{"compound": "NbSi", "space_group": "No. 198", "method": "r2SCAN", "cell volume per atom [A^3/atom]": 16}
{"compound": "V6B3C", "space_group": "No. 38", "method": "PBEsol", "cell volume per atom [A^3/atom]": 9}
{"compound": "Pb2CdSnSe4", "space_group": "No. 10", "method": "MACE-MPA-0 (machine-learned potential)", "cell volume per atom [A^3/atom]": 28}
{"compound": "ordered In0.5Al0.5P", "space_group": "No. 12", "method": "PBEsol", "cell volume per atom [A^3/atom]": 18}
{"compound": "PdFeOTe", "space_group": "No. 129", "system": "-1% [110] uniaxial strain", "method": "r2SCAN", "remark": "doubtful: it relaxed to a cell whose proportions differ from the given one's by over 8%", "cell volume per atom [A^3/atom]": 17}
{"compound": "Ca2MgO3", "space_group": "P-3m1", "method": "PBEsol", "cell volume per atom [A^3/atom]": 12}
{"compound": "LiSb3O4Cl2", "space_group": "No. 38", "method": "PBE0", "cell volume per atom [A^3/atom]": 17}
{"compound": "ordered In0.5Ga0.5S0.25Se0.75", "space_group": "No. 6", "system": "under biaxial strain of -3% in the (001) plane", "method": "r2SCAN+D3(BJ)", "cell volume per atom [A^3/atom]": 25}
{"compound": "NaO", "space_group": "No. 194", "method": "mBEEF", "cell volume per atom [A^3/atom]": 12, "experimental value": "NaO (P-62m): volume 12.40 Å³/atom (diffraction)"}
{"compound": "TiMo7", "space_group": "No. 123", "system": "under biaxial strain of -2% in the (001) plane", "method": "PET-OMat-S (machine-learned potential)", "cell volume per atom [A^3/atom]": 15}
{"compound": "TaNb2Rh3", "space_group": "No. 123", "method": "r2SCAN", "cell volume per atom [A^3/atom]": 16}
{"compound": "CsLaS2", "space_group": "P63/mmc", "method": "HISS", "cell volume per atom [A^3/atom]": 32}
{"compound": "Ba2ZrPbO6", "space_group": "I4/m", "method": "vdW-DF-cx", "cell volume per atom [A^3/atom]": 15}
{"compound": "TiCr2", "space_group": "Fd-3m", "system": "+3% biaxial strain in the (001) plane", "method": "MACE-MPA-0 (machine-learned potential)", "cell volume per atom [A^3/atom]": 14, "experimental value": "unstrained TiCr2 (P63/mmc): volume 14.05 Å³/atom (diffraction)"}
{"compound": "AgInGeSe4", "space_group": "No. 82", "method": "r2SCAN", "cell volume per atom [A^3/atom]": 27}
{"compound": "V2GaC", "space_group": "No. 160", "method": "vdW-DF2", "cell volume per atom [A^3/atom]": 13}